DFT results

Formula	Space group	Case	observed	Method	Remark	Result
SnF3Br	Pmmn	-	-	r²SCAN+D3(BJ)	doubtful	lattice constant c 7.404 Å
TaAs	I41md	ε_[100] = -2%, uniaxial	unstrained TaAs (body-centred tetragonal NbAs type, I41md): a = 3.435, c = 11.641 Å (literature crystal structure determination)	r2SCAN	-	lattice constant c 11.80 Å; density 12.32 g/cm³; mean distance to the nearest neighbour 2.605 Å; shortest distance from As to its first shell of neighbours 2.601 Å; longest distance from As to its first shell of neighbours 2.614 Å; mean transverse strain 0.684 %
InAuNi2	P4/mmm	biaxially strained by -0.75% in the (100) plane	-	r2SCAN	-	lattice constant c 3.558 Å; density 12.46 g/cm³; mean distance to the nearest neighbour 2.669 Å; shortest distance from In to its first shell of neighbours 2.669 Å; longest distance from In to its first shell of neighbours 2.836 Å; strain normal to the (100) plane 0.805 %
Ta2WCo9	R3m	+1.5% biaxial strain in the (10-10) plane	-	r2SCAN	-	lattice constant c 18.78 Å; density 12.68 g/cm³; mean distance to the nearest neighbour 2.463 Å; shortest distance from Ta to its first shell of neighbours 2.532 Å; longest distance from Ta to its first shell of neighbours 2.624 Å; strain normal to the (10-10) plane -1.054 %
HfNi2Si2	I4/mmm	-1.5% uniaxial strain along [100]	-	r2SCAN	-	lattice constant c 9.670 Å; density 8.832 g/cm³; mean distance to the nearest neighbour 2.366 Å; shortest distance from Hf to its first shell of neighbours 2.857 Å; longest distance from Hf to its first shell of neighbours 3.072 Å; mean transverse strain 0.484 %
Ag3Pt5	R-3m	-	-	r2SCAN	doubtful	lattice constant c 14.01 Å
RuCs2F6	P-3m1	-	a = 6.23, c = 5 Å (hexagonal, X-ray powder diffraction)	PBEsol	doubtful	lattice constant c 5.032 Å
Nb2CoIrNi8	P-4m2	-0.8% uniaxial strain along [100]	-	PBEsol	-	lattice constant c 6.566 Å; density 10.77 g/cm³; mean distance to the nearest neighbour 2.425 Å; shortest distance from Nb to its first shell of neighbours 2.692 Å; longest distance from Nb to its first shell of neighbours 2.849 Å; mean transverse strain 0.229 %
GaMnHfC	P-6m2	-	-	PBEsol	doubtful	lattice constant c 12.76 Å
palmierite-type V2Ba3O8	-	ε_[1-100] = -0.5%, uniaxial	unstrained V2Ba3O8 (R-3m): density 5.14 g/cm³; unstrained V2Ba3O8 (R-3m): a = 5.781, c = 21.289 Å (powder X-ray diffraction)	r2SCAN	-	lattice constant c 21.36 Å; density 5.166 g/cm³; mean distance to the nearest neighbour 1.932 Å; shortest distance from V to its first shell of neighbours 1.704 Å; longest distance from V to its first shell of neighbours 1.720 Å; mean transverse strain 0.150 %
Al7P4Sb3	R3	biaxially strained by -3% in the (11-20) plane	-	HSE06	-	lattice constant c 9.676 Å; density 3.513 g/cm³; mean distance to the nearest neighbour 2.400 Å; shortest distance from Sb to its first shell of neighbours 2.588 Å; longest distance from Sb to its first shell of neighbours 2.638 Å; strain normal to the (11-20) plane 2.096 %
Ga4Al2PSb5	R3	-1.5% biaxial strain in the (10-10) plane	-	HSE06	-	lattice constant c 20.71 Å; density 5.017 g/cm³; mean distance to the nearest neighbour 2.524 Å; shortest distance from Sb to its first shell of neighbours 2.597 Å; longest distance from Sb to its first shell of neighbours 2.683 Å; strain normal to the (10-10) plane 0.881 %
r-BN	-	-	a = 2.504, c = 10.01 Å (r-BN)	r²SCAN+rVV10	doubtful	lattice constant c 9.759 Å
Sn2AlCo2	P-3m1	biaxially strained by -1% in the (10-10) plane	-	r2SCAN	-	lattice constant c 5.175 Å; density 8.121 g/cm³; mean distance to the nearest neighbour 2.519 Å; shortest distance from Sn to its first shell of neighbours 2.519 Å; longest distance from Sn to its first shell of neighbours 3.003 Å; strain normal to the (10-10) plane 0.845 %
InAu3Ni	I4mm	biaxially strained by +1% in the (100) plane	-	r2SCAN	-	lattice constant c 17.43 Å; density 14.98 g/cm³; mean distance to the nearest neighbour 2.755 Å; shortest distance from Au to its first shell of neighbours 2.636 Å; longest distance from Au to its first shell of neighbours 3.330 Å; strain normal to the (100) plane -1.767 %
C6H18Cr2N12	R-3	ε_[1-100] = -1.6%, uniaxial	-	r²SCAN+rVV10	-	lattice constant c 10.80 Å; density 1.594 g/cm³; mean distance to the nearest neighbour 1.121 Å; shortest distance from C to its first shell of neighbours 1.163 Å; longest distance from C to its first shell of neighbours 1.164 Å; mean transverse strain 0.455 %
AgCuHgSnTe4	I-4	-3% uniaxial strain along [100]	-	r2SCAN	-	lattice constant c 12.66 Å; density 6.528 g/cm³; mean distance to the nearest neighbour 2.658 Å; shortest distance from Hg to its first shell of neighbours 2.858 Å; longest distance from Hg to its first shell of neighbours 2.859 Å; mean transverse strain 1.209 %
NbRb3O4	I-42m	biaxially strained by +4.5% in the (100) plane	-	HSE06	-	lattice constant c 11.63 Å; density 3.373 g/cm³; mean distance to the nearest neighbour 2.220 Å; shortest distance from Rb to its first shell of neighbours 2.795 Å; longest distance from Rb to its first shell of neighbours 2.902 Å; strain normal to the (100) plane -5.358 %
Al5W	R32	biaxially strained by -1% in the (10-10) plane	unstrained Al5W (δ, hexagonal, P63): density 5.71 g/cm³ (X-ray)	r2SCAN	-	lattice constant c 12.99 Å; density 5.914 g/cm³; mean distance to the nearest neighbour 2.692 Å; shortest distance from W to its first shell of neighbours 2.694 Å; longest distance from W to its first shell of neighbours 2.846 Å; strain normal to the (10-10) plane 0.668 %
Sb8S9	R-3m	-2.4% uniaxial strain along [1-100]	-	r²SCAN+D3(BJ)	-	lattice constant c 97.15 Å; density 4.930 g/cm³; mean distance to the nearest neighbour 2.700 Å; shortest distance from S to its first shell of neighbours 2.626 Å; longest distance from S to its first shell of neighbours 2.892 Å; mean transverse strain 0.953 %
Cs2InCl5	P4/mmm	+1% uniaxial strain along [100]	-	HSE06	-	lattice constant c 5.201 Å; density 3.077 g/cm³; mean distance to the nearest neighbour 2.818 Å; shortest distance from In to its first shell of neighbours 2.490 Å; longest distance from In to its first shell of neighbours 2.601 Å; mean transverse strain -0.094 %
Al3Ga5As8	R3m	ε_[11-20] = +0.5%, uniaxial	-	r2SCAN	-	lattice constant c 78.49 Å; density 4.671 g/cm³; mean distance to the nearest neighbour 2.455 Å; shortest distance from As to its first shell of neighbours 2.451 Å; longest distance from As to its first shell of neighbours 2.463 Å; mean transverse strain -0.113 %
Sn3VS8	P3m1	-	-	r²SCAN+D3(BJ)	doubtful	lattice constant c 23.41 Å
CdPbTe2	P4/mmm	-	-	r2SCAN	doubtful	lattice constant c 13.65 Å
PdNi3GeSi3	R3	-2% uniaxial strain along [11-20]	-	r2SCAN	-	lattice constant c 8.243 Å; density 7.412 g/cm³; mean distance to the nearest neighbour 2.376 Å; shortest distance from Pd to its first shell of neighbours 2.456 Å; longest distance from Pd to its first shell of neighbours 2.932 Å; mean transverse strain 0.843 %
Na2LiSbSe4	I-4	-	-	HSE06	doubtful: two programs disagree under PBEsol	lattice constant c 8.896 Å
BP	P63/mmc	-	-	r²SCAN+rVV10	doubtful: two programs disagree under rev-vdW-DF2	lattice constant c 7.904 Å
W2Ge	P-31m	-	-	r2SCAN	doubtful	lattice constant c 5.913 Å
La3YIn4	P4/mmm	+1.5% uniaxial strain along [100]	-	r2SCAN	-	lattice constant c 15.71 Å; density 6.704 g/cm³; mean distance to the nearest neighbour 3.360 Å; shortest distance from In to its first shell of neighbours 3.255 Å; longest distance from In to its first shell of neighbours 4.099 Å; mean transverse strain -0.622 %
Ti3Al	P63/mmc	+2.4% biaxial strain in the (10-10) plane	unstrained Ti3Al (DO19, P63/mmc): a = 5.78, c = 4.63 Å; unstrained Ti3Al (α2, DO19, P63/mmc): density 4.3 g/cm³	r2SCAN	-	lattice constant c 4.742 Å; density 4.151 g/cm³; mean distance to the nearest neighbour 2.817 Å; shortest distance from Al to its first shell of neighbours 2.847 Å; longest distance from Al to its first shell of neighbours 2.942 Å; strain normal to the (10-10) plane -1.710 %
VRh	P4/mmm	-1% uniaxial strain along [100]	unstrained VRh (P4/mmm): a = 2.749, c = 3.595 Å (diffraction)	r2SCAN	-	lattice constant c 3.644 Å; density 9.577 g/cm³; mean distance to the nearest neighbour 2.642 Å; shortest distance from V to its first shell of neighbours 2.642 Å; longest distance from V to its first shell of neighbours 2.719 Å; mean transverse strain 0.279 %
Li10SiP2Se12	P42mc	ε_[100] = -0.5%, uniaxial	-	HSE06	-	lattice constant c 13.27 Å; density 3.280 g/cm³; mean distance to the nearest neighbour 2.351 Å; shortest distance from P to its first shell of neighbours 2.189 Å; longest distance from P to its first shell of neighbours 2.217 Å; mean transverse strain 0.164 %